Relaxed structures from a DFT study of interstitial Na in Bi2Te3 (R-3m)

They can include metastable forms and reference structures, such as a clean host or a free molecule. Learned potentials proposed many of the starting structures, and made any amorphous part.

A periodic cell (Bi20NaTe30, charge +1), relaxed in r2SCAN+rVV10 with forces of up to 0.10 eV/Å left:
51
Lattice="-10.9873 3.8061 0 -2.1975 6.3435 -10.4599 -2.1975 -8.8809 -10.4599" pbc="T T T"
Bi -13.173 0.002 -18.869
Bi -8.806 -0.026 -18.87
Te -11.007 -1.299 -17.103
Te -6.631 -1.303 -17.11
Te -13.227 2.514 -17.135
Te -13.16 -2.468 -14.292
Te -8.787 -2.469 -14.289
Te -4.374 -2.452 -14.299
Te -10.987 1.339 -14.295
Te -13.161 5.139 -14.278
Te -8.821 5.189 -14.153
Te -6.584 1.248 -14.132
Bi -6.594 -3.763 -12.573
Bi -13.203 0.04 -12.57
Bi -10.988 -3.764 -12.529
Bi -8.868 0.011 -12.515
Bi -4.349 0.018 -12.49
Bi -11.012 3.832 -12.528
Bi -13.106 7.611 -12.498
Bi -6.571 3.839 -12.342
Te -4.41 -5.066 -10.489
Te -8.782 -5.024 -10.47
Te -11.042 -1.246 -10.468
Te -6.62 -1.238 -10.494
Te -13.162 2.54 -10.464
Te -4.357 2.547 -10.454
Te -8.812 2.576 -10.479
Te -10.927 6.369 -10.47
Te -6.573 6.367 -10.453
Bi -4.418 -2.535 -8.597
Bi -2.231 -6.416 -8.456
Bi -6.633 1.29 -8.465
Bi -8.862 -2.494 -8.443
Bi -10.962 1.285 -8.408
Bi -2.114 1.294 -8.431
Bi -8.765 5.074 -8.368
Bi -4.381 5.065 -8.375
Te -2.165 -3.879 -6.781
Te -4.403 0.069 -6.817
Te -6.701 -3.848 -6.749
Te -8.804 -0.019 -6.668
Te -6.598 3.763 -6.651
Te -2.186 3.777 -6.657
Te -10.985 3.776 -6.643
Na -4.397 -2.505 -5.236
Te -8.738 2.607 -3.801
Te -4.348 2.608 -3.834
Te -2.086 -1.188 -3.73
Bi -2.177 1.326 -2.071
Bi -6.55 1.382 -2.022
Te -10.98 3.799 -0.014

A periodic cell (Bi20NaTe30, charge -1), relaxed in r2SCAN+rVV10:
51
Lattice="-10.9873 3.8061 0 -2.1975 6.3435 -10.4599 -2.1975 -8.8809 -10.4599" pbc="T T T"
Bi -13.129 -0.027 -18.899
Bi -8.751 0.003 -18.867
Te -13.194 2.446 -17.157
Te -10.95 -1.291 -17.125
Te -6.588 -1.35 -17.144
Te -4.375 -2.553 -14.254
Te -13.136 -2.539 -14.317
Te -8.729 -2.534 -14.263
Te -10.963 1.288 -14.273
Te -6.583 1.289 -14.267
Te -13.195 5.046 -14.313
Bi -10.973 -3.819 -12.583
Bi -4.41 -0.01 -12.557
Bi -11.037 3.795 -12.553
Bi -6.55 -3.837 -12.494
Bi -13.173 0.021 -12.518
Bi -8.763 -0.01 -12.522
Bi -13.127 7.542 -12.477
Bi -6.658 3.822 -12.441
Te -8.759 -5.066 -10.459
Te -10.975 -1.312 -10.473
Te -6.59 -1.274 -10.452
Te -2.23 -1.299 -10.492
Te -8.888 2.526 -10.483
Te -4.417 2.506 -10.48
Te -10.964 6.309 -10.472
Te -6.554 6.386 -10.47
Te -13.149 10.071 -10.503
Te -4.357 -4.935 -10.365
Bi -2.184 -6.536 -8.537
Bi -11.019 1.193 -8.48
Bi -6.683 1.247 -8.506
Bi -8.701 5.148 -8.476
Bi -8.76 -2.568 -8.417
Bi -2.244 1.33 -8.398
Bi -4.39 5.036 -8.435
Bi -4.391 -2.523 -8.327
Te -2.235 -4.065 -6.761
Te -8.849 -0.035 -6.685
Te -10.888 3.828 -6.744
Te -6.638 3.787 -6.738
Te -2.17 3.801 -6.683
Te -6.573 -3.826 -6.648
Te -4.627 0.511 -6.462
Na -2.43 -1.294 -6.137
Te -4.363 2.578 -3.855
Te -6.588 -1.217 -3.805
Te -8.767 2.538 -3.833
Te -2.18 -1.168 -3.362
Bi -6.58 1.268 -2.093
Bi -2.178 1.569 -1.91

A periodic cell (Bi38NaTe57, charge +1), relaxed in r2SCAN+rVV10:
96
Lattice="-4.3949 10.1496 -10.4599 -15.3822 3.8061 0 -4.3949 12.687 10.4599" pbc="T T T"
Te -19.772 13.954 -10.437
Bi -17.583 12.676 -8.409
Bi -13.194 12.679 -8.403
Bi -8.793 12.712 -8.377
Te -4.384 7.602 -6.677
Te -15.383 11.418 -6.682
Te -10.992 11.434 -6.675
Te -6.589 11.437 -6.682
Te -17.582 15.23 -6.712
Te -13.201 15.238 -6.714
Te -8.812 15.253 -6.696
Te -10.997 6.327 -3.777
Te -6.594 6.328 -3.783
Te -17.587 10.152 -3.775
Te -13.202 10.16 -3.781
Te -8.799 10.152 -3.787
Te -4.405 10.159 -3.796
Te -15.408 13.981 -3.78
Te -10.99 13.979 -3.768
Te -6.595 13.972 -3.786
Te -17.575 17.787 -3.779
Te -8.787 17.766 -3.74
Te -13.173 17.718 -3.638
Bi -8.795 5.051 -2.082
Bi -4.394 5.082 -2.054
Bi -11.005 8.88 -2.082
Bi -6.597 8.877 -2.081
Bi -17.608 12.695 -2.069
Bi -13.217 12.717 -2.086
Bi -8.792 12.693 -2.077
Bi -19.772 16.512 -2.092
Bi -13.186 5.068 -2.037
Bi -15.386 8.893 -2.049
Bi -15.434 16.495 -2.02
Bi -10.933 16.473 -1.986
Bi -6.586 16.493 -2.044
Bi -17.612 20.287 -1.995
Bi -8.73 20.273 -1.976
Bi -13.17 20.298 -1.818
Te -10.987 3.78 -0.011
Te -6.597 3.807 0.002
Te -2.206 3.832 0.013
Te -13.198 7.615 -0.021
Te -8.798 7.594 -0.046
Te -4.407 7.62 -0.024
Te -15.413 11.442 -0.027
Te -11.014 11.431 -0.049
Te -6.58 11.429 -0.043
Te -17.593 15.235 -0.01
Te -13.213 15.237 -0.008
Te -8.768 15.213 0.01
Te -19.771 19.022 0.01
Te -15.404 19.022 0.04
Te -21.949 22.813 0.027
Te -17.574 22.83 0.024
Te -13.183 22.855 0.048
Te -10.966 19.016 0.05
Bi -8.811 10.152 1.82
Bi -11.003 6.291 1.984
Bi -6.617 6.305 1.994
Bi -15.389 6.35 2.038
Bi -17.603 10.171 2.039
Bi -13.252 10.175 1.979
Bi -4.372 10.164 1.994
Bi -15.397 13.957 2.043
Bi -11.05 13.976 1.987
Bi -6.549 13.956 2.019
Bi -17.595 17.745 2.092
Bi -8.764 17.733 2.088
Bi -13.191 17.757 2.077
Bi -19.757 21.562 2.07
Bi -15.386 21.572 2.082
Bi -10.976 21.569 2.084
Te -11.045 8.864 3.623
Te -6.561 8.858 3.64
Te -8.806 12.734 3.639
Te -15.399 8.902 3.744
Te -13.196 12.684 3.741
Te -17.596 12.7 3.758
Te -19.79 16.469 3.779
Te -15.389 16.477 3.785
Te -10.991 16.471 3.767
Te -6.572 16.468 3.781
Te -17.578 20.292 3.797
Te -13.185 20.297 3.787
Na -8.79 10.154 5.232
Te -15.374 11.407 6.7
Te -17.573 15.203 6.717
Te -13.171 15.196 6.697
Te -8.781 15.212 6.714
Te -19.783 19.027 6.713
Te -11.024 11.443 6.821
Te -6.539 11.437 6.838
Bi -15.366 13.935 8.421
Bi -10.97 13.996 8.467
Bi -6.584 14.01 8.477

A periodic cell (Bi20NaTe30, charge +1), relaxed in HSE06:
51
Lattice="-10.9873 3.8061 0 -2.1975 6.3435 -10.4599 -2.1975 -8.8809 -10.4599" pbc="T T T"
Bi -13.172 0.001 -18.877
Bi -8.801 -0.024 -18.876
Te -13.222 2.518 -17.166
Te -11.002 -1.294 -17.135
Te -6.623 -1.294 -17.138
Te -13.162 -2.472 -14.266
Te -8.793 -2.474 -14.259
Te -4.38 -2.463 -14.268
Te -10.988 1.334 -14.266
Te -13.164 5.134 -14.25
Te -6.587 1.257 -14.118
Te -8.813 5.175 -14.133
Bi -6.598 -3.762 -12.562
Bi -13.205 0.036 -12.563
Bi -10.993 -3.768 -12.523
Bi -8.866 0.012 -12.511
Bi -4.356 0.02 -12.489
Bi -11.01 3.833 -12.524
Bi -13.108 7.614 -12.491
Bi -6.575 3.841 -12.322
Te -4.41 -5.058 -10.485
Te -8.784 -5.029 -10.47
Te -11.035 -1.249 -10.472
Te -6.615 -1.239 -10.489
Te -13.167 2.542 -10.467
Te -4.364 2.55 -10.455
Te -8.807 2.574 -10.475
Te -10.932 6.367 -10.47
Te -6.571 6.367 -10.454
Bi -4.412 -2.536 -8.619
Bi -2.228 -6.413 -8.464
Bi -6.626 1.287 -8.461
Bi -8.858 -2.496 -8.45
Bi -10.965 1.282 -8.414
Bi -2.114 1.295 -8.434
Bi -8.764 5.077 -8.377
Bi -4.379 5.069 -8.382
Te -2.174 -3.867 -6.805
Te -6.682 -3.838 -6.779
Te -4.396 0.054 -6.831
Te -8.805 -0.014 -6.693
Te -10.983 3.781 -6.673
Te -6.597 3.771 -6.679
Te -2.187 3.782 -6.684
Na -4.395 -2.509 -5.238
Te -8.743 2.599 -3.776
Te -4.354 2.602 -3.802
Te -2.101 -1.196 -3.703
Bi -2.177 1.33 -2.063
Bi -6.556 1.379 -2.016
Te -10.981 3.803 -0.012

A periodic cell (Bi20NaTe30, net moment 1 μB), relaxed in HSE06:
51
Lattice="-10.9873 3.8061 0 -2.1975 6.3435 -10.4599 -2.1975 -8.8809 -10.4599" pbc="T T T"
Bi -13.164 0.005 -18.879
Bi -8.791 -0.03 -18.881
Te -13.217 2.525 -17.177
Te -10.999 -1.286 -17.141
Te -6.618 -1.292 -17.147
Te -13.166 -2.48 -14.26
Te -8.798 -2.489 -14.258
Te -4.386 -2.475 -14.265
Te -10.99 1.331 -14.262
Te -13.169 5.123 -14.242
Te -6.587 1.239 -14.121
Te -8.813 5.178 -14.122
Bi -6.606 -3.762 -12.561
Bi -13.208 0.036 -12.563
Bi -11.001 -3.771 -12.522
Bi -8.866 0.009 -12.521
Bi -4.365 0.015 -12.49
Bi -11.014 3.83 -12.524
Bi -13.121 7.607 -12.493
Bi -6.575 3.845 -12.326
Te -4.408 -5.059 -10.487
Te -8.784 -5.024 -10.468
Te -11.034 -1.245 -10.475
Te -6.616 -1.233 -10.487
Te -13.165 2.543 -10.467
Te -4.365 2.543 -10.456
Te -8.805 2.573 -10.476
Te -10.934 6.361 -10.467
Te -6.572 6.368 -10.453
Bi -4.409 -2.537 -8.616
Bi -2.223 -6.412 -8.477
Bi -6.617 1.294 -8.456
Bi -8.847 -2.491 -8.449
Bi -10.958 1.285 -8.417
Bi -2.115 1.299 -8.424
Bi -8.761 5.078 -8.378
Bi -4.372 5.07 -8.382
Te -2.172 -3.869 -6.818
Te -6.675 -3.827 -6.792
Te -4.395 0.073 -6.823
Te -8.8 -0.005 -6.701
Te -10.981 3.784 -6.68
Te -6.593 3.785 -6.679
Te -2.182 3.797 -6.684
Na -4.393 -2.512 -5.239
Te -8.75 2.592 -3.764
Te -4.36 2.599 -3.794
Te -2.108 -1.206 -3.689
Bi -2.188 1.337 -2.059
Bi -6.56 1.377 -2.004
Te -10.985 3.797 -0.014

A periodic cell (Bi20NaTe30, charge -1), relaxed in HSE06:
51
Lattice="-10.9873 3.8061 0 -2.1975 6.3435 -10.4599 -2.1975 -8.8809 -10.4599" pbc="T T T"
Bi -13.135 -0.026 -18.905
Bi -8.754 -0.006 -18.875
Te -10.959 -1.299 -17.164
Te -6.588 -1.347 -17.177
Te -13.192 2.448 -17.192
Te -13.131 -2.539 -14.285
Te -13.193 5.042 -14.275
Te -4.374 -2.552 -14.222
Te -8.727 -2.523 -14.225
Te -10.957 1.29 -14.242
Te -6.586 1.28 -14.241
Te -8.786 5.133 -14.232
Bi -10.973 -3.819 -12.582
Bi -4.41 -0.007 -12.552
Bi -6.55 -3.838 -12.49
Bi -13.172 0.026 -12.518
Bi -8.762 -0.002 -12.512
Bi -11.034 3.793 -12.543
Bi -13.133 7.547 -12.476
Bi -6.658 3.82 -12.441
Te -8.758 -5.067 -10.455
Te -10.975 -1.313 -10.471
Te -6.589 -1.274 -10.454
Te -2.228 -1.306 -10.495
Te -8.884 2.524 -10.482
Te -4.415 2.507 -10.482
Te -10.97 6.311 -10.473
Te -6.553 6.375 -10.478
Te -13.154 10.069 -10.51
Te -4.356 -4.935 -10.366
Bi -2.181 -6.542 -8.543
Bi -11.008 1.188 -8.492
Bi -6.675 1.241 -8.505
Bi -8.699 5.138 -8.481
Bi -8.752 -2.572 -8.42
Bi -2.248 1.333 -8.398
Bi -4.393 5.036 -8.436
Bi -4.389 -2.535 -8.328
Te -2.235 -4.06 -6.802
Te -10.9 3.821 -6.778
Te -6.635 3.775 -6.767
Te -6.566 -3.84 -6.683
Te -8.842 -0.041 -6.715
Te -2.173 3.799 -6.71
Te -4.615 0.57 -6.476
Na -2.454 -1.287 -6.128
Te -8.768 2.54 -3.804
Te -4.365 2.584 -3.816
Te -2.187 -1.176 -3.334
Bi -6.586 1.271 -2.089
Bi -2.177 1.582 -1.904

A periodic cell (Bi20NaTe30, charge +1), relaxed in DD-RSH-CAM:
51
Lattice="-10.9873 3.8061 0 -2.1975 6.3435 -10.4599 -2.1975 -8.8809 -10.4599" pbc="T T T"
Bi -13.173 0.002 -18.869
Bi -8.806 -0.026 -18.87
Te -11.007 -1.299 -17.103
Te -6.631 -1.303 -17.11
Te -13.227 2.514 -17.135
Te -13.16 -2.468 -14.292
Te -8.787 -2.469 -14.289
Te -4.374 -2.452 -14.299
Te -10.987 1.339 -14.295
Te -13.161 5.139 -14.278
Te -8.821 5.189 -14.153
Te -6.584 1.248 -14.132
Bi -6.594 -3.763 -12.573
Bi -13.203 0.04 -12.57
Bi -10.988 -3.764 -12.529
Bi -8.868 0.011 -12.515
Bi -4.349 0.018 -12.49
Bi -11.012 3.832 -12.528
Bi -13.106 7.611 -12.498
Bi -6.571 3.839 -12.342
Te -4.41 -5.066 -10.489
Te -8.782 -5.024 -10.47
Te -11.042 -1.246 -10.468
Te -6.62 -1.238 -10.494
Te -13.162 2.54 -10.464
Te -4.357 2.547 -10.454
Te -8.812 2.576 -10.479
Te -10.927 6.369 -10.47
Te -6.573 6.367 -10.453
Bi -4.418 -2.535 -8.597
Bi -2.231 -6.416 -8.456
Bi -6.633 1.29 -8.465
Bi -8.862 -2.494 -8.443
Bi -10.962 1.285 -8.408
Bi -2.114 1.294 -8.431
Bi -8.765 5.074 -8.368
Bi -4.381 5.065 -8.375
Te -2.165 -3.879 -6.781
Te -4.403 0.069 -6.817
Te -6.701 -3.848 -6.749
Te -8.804 -0.019 -6.668
Te -6.598 3.763 -6.651
Te -2.186 3.777 -6.657
Te -10.985 3.776 -6.643
Na -4.397 -2.505 -5.236
Te -8.738 2.607 -3.801
Te -4.348 2.608 -3.834
Te -2.086 -1.188 -3.73
Bi -2.177 1.326 -2.071
Bi -6.55 1.382 -2.022
Te -10.98 3.799 -0.014

A periodic cell (Bi20NaTe30, net moment 1 μB), relaxed in DD-RSH-CAM:
51
Lattice="-10.9873 3.8061 0 -2.1975 6.3435 -10.4599 -2.1975 -8.8809 -10.4599" pbc="T T T"
Bi -13.166 0.004 -18.87
Bi -8.798 -0.029 -18.873
Te -11.008 -1.29 -17.11
Te -6.628 -1.293 -17.119
Te -13.223 2.524 -17.148
Te -13.158 -2.477 -14.288
Te -8.791 -2.488 -14.287
Te -4.381 -2.469 -14.297
Te -10.987 1.332 -14.291
Te -13.167 5.126 -14.269
Te -6.583 1.23 -14.134
Te -8.819 5.187 -14.142
Bi -6.601 -3.763 -12.568
Bi -13.207 0.037 -12.571
Bi -10.996 -3.769 -12.529
Bi -8.87 0.006 -12.524
Bi -4.358 0.01 -12.491
Bi -11.017 3.828 -12.53
Bi -13.115 7.604 -12.499
Bi -6.572 3.841 -12.345
Te -4.408 -5.062 -10.488
Te -8.781 -5.021 -10.467
Te -11.043 -1.243 -10.473
Te -6.621 -1.235 -10.489
Te -13.161 2.538 -10.464
Te -4.359 2.542 -10.455
Te -8.81 2.578 -10.48
Te -10.927 6.363 -10.467
Te -6.574 6.368 -10.451
Bi -4.412 -2.535 -8.596
Bi -2.229 -6.414 -8.469
Bi -6.626 1.299 -8.457
Bi -8.854 -2.487 -8.443
Bi -10.955 1.289 -8.41
Bi -2.111 1.3 -8.421
Bi -8.762 5.077 -8.368
Bi -4.377 5.07 -8.376
Te -2.164 -3.878 -6.799
Te -6.693 -3.834 -6.768
Te -4.401 0.081 -6.812
Te -8.803 -0.007 -6.674
Te -2.186 3.795 -6.657
Te -10.984 3.783 -6.647
Te -6.595 3.778 -6.648
Na -4.394 -2.511 -5.238
Te -8.742 2.592 -3.791
Te -4.351 2.603 -3.824
Te -2.09 -1.199 -3.715
Bi -2.184 1.335 -2.067
Bi -6.552 1.379 -2.013
Te -10.984 3.794 -0.016

A periodic cell (Bi20NaTe30, charge -1), relaxed in DD-RSH-CAM:
51
Lattice="-10.9873 3.8061 0 -2.1975 6.3435 -10.4599 -2.1975 -8.8809 -10.4599" pbc="T T T"
Bi -13.136 -0.028 -18.892
Bi -8.755 -0.006 -18.862
Te -13.194 2.447 -17.161
Te -10.959 -1.304 -17.131
Te -6.591 -1.347 -17.142
Te -13.131 -2.542 -14.325
Te -8.721 -2.52 -14.253
Te -4.372 -2.547 -14.25
Te -10.956 1.293 -14.269
Te -6.585 1.283 -14.277
Te -13.19 5.042 -14.31
Bi -10.971 -3.817 -12.594
Bi -4.409 -0.007 -12.563
Bi -11.033 3.796 -12.555
Bi -6.547 -3.842 -12.5
Bi -13.171 0.02 -12.529
Bi -8.762 -0.001 -12.524
Bi -6.659 3.816 -12.451
Bi -13.128 7.542 -12.487
Te -8.758 -5.066 -10.454
Te -10.975 -1.312 -10.47
Te -6.591 -1.275 -10.456
Te -2.229 -1.306 -10.498
Te -8.888 2.525 -10.481
Te -4.416 2.51 -10.479
Te -10.967 6.31 -10.472
Te -6.551 6.38 -10.479
Te -13.154 10.07 -10.511
Te -4.355 -4.931 -10.359
Bi -2.183 -6.543 -8.531
Bi -11.015 1.193 -8.475
Bi -6.683 1.239 -8.5
Bi -8.698 5.138 -8.471
Bi -8.754 -2.569 -8.409
Bi -2.244 1.326 -8.389
Bi -4.394 5.04 -8.423
Bi -4.392 -2.523 -8.323
Te -2.242 -4.067 -6.772
Te -6.566 -3.839 -6.654
Te -8.848 -0.041 -6.684
Te -10.889 3.826 -6.74
Te -6.635 3.766 -6.738
Te -2.176 3.793 -6.681
Te -4.629 0.542 -6.453
Na -2.445 -1.287 -6.132
Te -4.362 2.581 -3.854
Te -6.585 -1.206 -3.8
Te -8.768 2.544 -3.836
Te -2.183 -1.163 -3.349
Bi -6.585 1.273 -2.1
Bi -2.174 1.585 -1.916
